DFT results

MnWC2 (space group P63/mmc) by DFT-LDA -> volume 9.0 Å³/atom
GeSi3 (space group P-4m2, no. 115) by MACE-MPA-0 (machine-learned potential) -> E_form 0.01 eV atom⁻¹
YCo2Ge2 (space group I4/mmm) by PET-OMat-S (machine-learned potential) -> E_form -0.61 eV atom⁻¹
RbFeF6 (space group R-3m, no. 166) by DFT (r2SCAN) (remark: doubtful) -> electron effective mass m* 6.01 mₑ
PdSnS (space group Pca21) by PET-OMat-S (machine-learned potential) -> GH 24.04 GPa, Young's modulus E in the Hill approximation 66.42 GPa, VRH Poisson's ratio 0.382, isotropic aggregate VP 4.194 km s⁻¹, polycrystalline transverse sound velocity 1.835 km s⁻¹, Debye characteristic temperature from elastic data 227.5 K
SnS2, two-dimensional crystal by MS2 -> harmonic average of the effective mass of holes over crystal directions 0.480 mₑ
C2H2BClF3N (space group P-1), at 0.5 GPa by HSE06+D3(BJ) -> volume 12.3 Å³/atom; vs lab value: C2H2BClF3N (P-1) at ambient pressure: volume = 12.98 Å³/atom (173 K, diffraction)
Ru7Co (space group Fm-3m, no. 225), under biaxial strain of -1.6% in the (001) plane by DFT (PBEsol) -> electronic density of states near the Fermi level (within about 0.2 eV) 1.027 states/eV per atom, energy relative to the unstrained structure 11.97 meV atom⁻¹, average in-plane stress (tensile positive) -9.433 GPa
Y2SeO6 (space group I-42m), -3% biaxial strain in the (110) plane by DFT (PBEsol) (remark: doubtful) -> harmonic average of the effective mass of holes over crystal directions 1.733 mₑ
Ba2CdSeO6 (space group Fm-3m, no. 225), fixed Ba2MgSeO6 cell by DFT (r2SCAN) -> median ħω of optical transitions 9.687 eV
GaAl4As4Sb (space group I-4m2) by vdW-DF3-opt1 -> volume 24.2 Å³/atom
HfCuGa2 (space group Cmcm, no. 63), at p = 4 GPa by DFT (r2SCAN) -> distance from gallium to the furthest atom in its first coordination sphere 3.211 Å, volume change -2.872 %
Rb3OsO4 (space group I4/mmm, no. 139) by MACE-MPA-0 (machine-learned potential) (remark: without LO-TO splitting) -> ω_max(Γ) 748 cm^-1
C4H4GaI3N2 (space group P-1, no. 2), at p = 2 GPa by rVV10 -> calculated band-gap energy 1.94 eV
Lu2ZnGe2 (space group Immm) by hybrid DFT (HSE06) -> lowest Γ-point phonon frequency excluding acoustic modes (imaginary reported as negative) 67.48 cm^-1
PtTa2O6 (space group P4_2/mnm, no. 136) by DFT (PBEsol) (remark: doubtful: a missing or small moment may come from starting with too little spin, or none) -> electronic density of states near the Fermi level (within about 0.4 eV) 0.422 states/eV per atom
Cs3Cu2I (space group P4/mmm, no. 123) by DFT (PBEsol) -> GH 5.70 GPa, Young's modulus E in the Hill approximation 14.52 GPa, single-crystal elastic constant C11 20.98 GPa, single-crystal elastic constant C12 8.66 GPa, single-crystal elastic constant C13 2.72 GPa, single-crystal elastic constant C33 25.97 GPa
MgPb4S2Se3 (space group R3m, no. 160) by hybrid DFT (HSE06) -> calculated band-gap energy 1.33 eV
Ag4CuAuNb2Te8 (space group I-4m2, no. 119), at p = 1.5 GPa by revPBE0 -> calculated band-gap energy 2.34 eV
Ti2ZnN (space group P63/mmc), +2% biaxial strain in the (0001) plane, other dimensions held by CHGNet 0.3.0 (machine-learned potential) -> energy relative to the unstrained structure 8.721 meV atom⁻¹, average in-plane stress (tensile positive) 5.202 GPa
orthorhombic GeS, +3.6% shear, axes [100] and [010] by vdW-DF2 -> electron effective mass m* 0.43 mₑ
Co2CuAl (space group P4/mmm, no. 123) by DFT (r2SCAN) (remark: doubtful: it relaxed to a cell whose proportions differ from the given one's by over 8%) -> lowest Γ-point phonon frequency excluding acoustic modes (imaginary reported as negative) 182.6 cm^-1
La2Ir3CuAl4 (space group P-4m2, no. 115) by r²SCAN+D3(BJ)+SOC -> electronic density of states near the Fermi level (within about 0.2 eV) 0.678 states/eV per atom
NiAgGe2 (space group P21/m) by hybrid DFT (HSE06) -> electronic density of states near the Fermi level (within about 0.2 eV) 0.246 states/eV per atom
Ta2O5 (space group C2/m), at 12 GPa by hybrid DFT (HSE06) (remark: doubtful: two programs disagree under PBEsol) -> power reflection coefficient at 589 nm 12.77 %, absorption index k at 193 nm 0.929
Sc3RhCu2Al3 (space group P-62m, no. 189) by AM05 -> electronic density of states near the Fermi level (within about 0.2 eV) 0.830 states/eV per atom
Au3B2 (space group Imma, no. 74) by DFT (PBEsol) -> volume 13.9 Å³/atom
Cs2SrZn2S4 (space group C2/m, no. 12) by DFT (PBEsol) -> volume 27.1 Å³/atom
Co3AuSn6 (space group R-3m) by DFT (PBEsol) -> calculated band-gap energy 0.00 eV
Ce2CuRuSi2 (space group P-4m2, no. 115) by DFT (r2SCAN) (remark: doubtful: the cell isn't fully relaxed) -> net magnetization 0.45 μ_B/atom
MgLaPd2 (space group R-3m, no. 166) by PET-MAD-S 1.6 (machine-learned potential) (remark: without LO-TO splitting) -> ω_max(Γ) 271 cm^-1
SrNiCuSi (space group P6_3mc, no. 186) by r²SCAN+rVV10 -> electronic density of states near the Fermi level (within about 0.2 eV) 0.409 states/eV per atom